With DFT (PBEsol), we obtain for Ge5Si (space group P3m1) (+2% isotropic strain within the (0001) plane) a lattice constant a of 4.071 Å, a lattice constant c of 9.677 Å, a density of 4.679 g/cm³, a mean distance to the nearest neighbour of 2.447 Å, a shortest distance from Si to its first shell of neighbours of 2.410 Å and a longest distance from Si to its first shell of neighbours of 2.464 Å.
Calculations on Zr2TiSiO8 (space group Cmmm) with DFT (PBE) yield a lattice constant a of 6.557 Å, a lattice constant b of 6.649 Å, a lattice constant c of 6.142 Å, a density of 4.792 g/cm³ and a mean distance to the nearest neighbour of 1.903 Å.
With DFT (r2SCAN), we obtain for Ge2SeTe (space group P4/mmm) a lattice constant a of 4.107 Å, a lattice constant c of 5.807 Å, a density of 5.964 g/cm³ and a mean distance to the nearest neighbour of 2.904 Å.
Calculations on CdSn3Cu2O6 (space group P4mm) with PBE+D3(BJ) yield a lattice constant a of 3.885 Å, a lattice constant c of 11.73 Å, a density of 6.488 g/cm³, a mean distance to the nearest neighbour of 2.108 Å, a shortest distance from Sn to its first shell of neighbours of 2.222 Å and a longest distance from Sn to its first shell of neighbours of 2.304 Å.
With PBE+U, we obtain for Eu3Ni7B2 (space group P-6m2) a lattice constant a of 5.288 Å and a lattice constant c of 7.284 Å.
Experimentally, Pd3Fe (Pm-3m) has a = 3.853 Å (AuCu3 type, partially ordered, 9% Pd on Fe sites, X-ray powder diffraction). With DFT (PBE), we obtain for L12 Pd3Fe (space group Pm-3m) a lattice constant a of 3.887 Å, a density of 10.61 g/cm³, a mean distance to the nearest neighbour of 2.749 Å and a shortest distance from Pd to another atom of 2.749 Å.
Calculations on GdAg3P3 (space group Cmcm) with PBE+U yield a lattice constant a of 4.182 Å, a lattice constant b of 7.292 Å and a lattice constant c of 19.50 Å.
Calculations on ErVPdGa3 (space group Cmcm) with DFT (PBE) yield a lattice constant a of 4.207 Å, a lattice constant b of 15.85 Å and a lattice constant c of 6.376 Å.
With DFT (PBE), we obtain for AuCuSn8 (space group C222) a lattice constant a of 6.549 Å, a lattice constant b of 11.83 Å, a lattice constant c of 6.585 Å, a density of 7.878 g/cm³, a mean distance to the nearest neighbour of 2.823 Å and a shortest distance from Sn to its first shell of neighbours of 2.811 Å.
When ScBi (Fm-3m) is measured, a = 5.954 Å (NaCl type, X-ray diffraction). Calculations on rocksalt scandium bismuthide with DFT (PBEsol) yield a lattice constant a of 5.941 Å, a density of 8.045 g/cm³, a mean distance to the nearest neighbour of 2.970 Å, a shortest distance from Bi to its first shell of neighbours of 2.970 Å and a longest distance from Bi to its first shell of neighbours of 2.970 Å.
With DFT (PBEsol), we obtain for Hf2ZrNbO8 (space group P-4m2) (+2.4% biaxial strain in the (001) plane) a lattice constant a of 3.641 Å, a lattice constant c of 10.09 Å, a density of 8.302 g/cm³, a mean distance to the nearest neighbour of 2.081 Å, a shortest distance from Zr to its first shell of neighbours of 2.093 Å and a longest distance from Zr to its first shell of neighbours of 2.093 Å.
In experiments on unstrained ZnSnO3 (R-3), a = 5.284, c = 14.091 Å (powder, X-ray diffraction). Calculations on ilmenite zinc metastannate (+1% isotropic strain within the (0001) plane) with DFT (PBEsol) yield a lattice constant a of 5.369 Å, a lattice constant c of 13.91 Å, a density of 6.659 g/cm³, a mean distance to the nearest neighbour of 2.042 Å, a shortest distance from Sn to its first shell of neighbours of 2.059 Å and a longest distance from Sn to its first shell of neighbours of 2.134 Å.
Measurements on YAlO3 (perovskite, Pnma) at ambient pressure find a density of 5.35 g/cm³ (from unit-cell volume). Calculations on YAlO3 (space group R32) (at 4 GPa) with DFT (PBEsol) yield a lattice constant a of 5.308 Å, a lattice constant c of 13.61 Å, a density of 4.916 g/cm³, a mean distance to the nearest neighbour of 1.992 Å, a shortest distance from Y to its first shell of neighbours of 2.119 Å and a longest distance from Y to its first shell of neighbours of 2.369 Å.
With DFT (PBEsol), we obtain for Zr3CN2 (space group P-3m1) a lattice constant a of 3.252 Å, a lattice constant c of 7.937 Å, a density of 7.164 g/cm³, a mean distance to the nearest neighbour of 2.282 Å, a shortest distance from N to its first shell of neighbours of 2.273 Å and a longest distance from N to its first shell of neighbours of 2.327 Å.
With DFT (PBE), we obtain for ScTa3Fe8 (space group P3m1) (spins ferromagnetic) a lattice constant a of 4.822 Å, a lattice constant c of 7.880 Å, a density of 10.82 g/cm³ and a mean distance to the nearest neighbour of 2.533 Å.
With DFT (PBEsol), we obtain for hafnium germanate (space group Pmn21) (-0.8% isotropic strain within the (001) plane) a lattice constant a of 3.803 Å, a lattice constant b of 6.099 Å, a lattice constant c of 9.128 Å, a density of 4.943 g/cm³, a mean distance to the nearest neighbour of 1.827 Å and a shortest distance from Hf to its first shell of neighbours of 1.913 Å.
With DFT (PBEsol), we obtain for PtPdNi2Si4 (space group Pm) a lattice constant a of 5.343 Å, a lattice constant b of 3.428 Å, a lattice constant c of 5.787 Å, a density of 8.322 g/cm³, a mean distance to the nearest neighbour of 2.320 Å and a β of the conventional cell of 90.05 °.
In experiments on VFe (Pm-3m), a = 2.91 Å (CsCl type). With DFT (PBEsol), we obtain for CsCl-type VFe a lattice constant a of 2.838 Å, a density of 7.755 g/cm³, a mean distance to the nearest neighbour of 2.458 Å, a shortest distance from Fe to its first shell of neighbours of 2.458 Å and a longest distance from Fe to its first shell of neighbours of 2.458 Å.
Calculations on Sc2In2Al3N7 (space group R3m) with DFT (r2SCAN) yield a lattice constant a of 3.084 Å, a lattice constant c of 53.18 Å, a density of 5.669 g/cm³, a mean distance to the nearest neighbour of 2.156 Å, a shortest distance from N to its first shell of neighbours of 2.091 Å and a longest distance from N to its first shell of neighbours of 2.295 Å.
With DFT (PBEsol), we obtain for Cs4SnS4 (space group P-43m) a lattice constant a of 6.925 Å, a density of 3.893 g/cm³ and a mean distance to the nearest neighbour of 2.888 Å.
Calculations on GdSBr (space group P21/c) with PBE+U yield a lattice constant a of 6.953 Å, a lattice constant b of 6.968 Å, a lattice constant c of 6.907 Å and a β of the conventional cell of 100.2 °.
Calculations on CsAg2In2As3 (space group P-4m2) with DFT (PBEsol) yield a lattice constant a of 4.414 Å, a lattice constant c of 10.73 Å, a density of 6.380 g/cm³, a mean distance to the nearest neighbour of 2.787 Å, a shortest distance from In to its first shell of neighbours of 2.736 Å and a longest distance from In to its first shell of neighbours of 3.134 Å.
With DFT (PBE), we obtain for ordered Mg0.5Zn0.5O (space group Pm) (+2% isotropic strain within the (010) plane) a lattice constant a of 5.807 Å, a lattice constant b of 3.241 Å, a lattice constant c of 10.66 Å, a density of 4.027 g/cm³, a mean distance to the nearest neighbour of 2.005 Å and a shortest distance from Zn to its first shell of neighbours of 2.014 Å.
When unstrained ZrN (cubic, Fm-3m) is measured, the density is 7.09 g/cm³ (298 K). Calculations on zirconium nitride (space group P63/mmc) (+0.75% uniaxial deformation along [11-20]) with DFT-LDA yield a lattice constant a of 3.149 Å, a lattice constant c of 5.406 Å, a density of 7.494 g/cm³, a mean distance to the nearest neighbour of 2.261 Å, a shortest distance from Zr to its first shell of neighbours of 2.261 Å and a longest distance from Zr to its first shell of neighbours of 2.273 Å.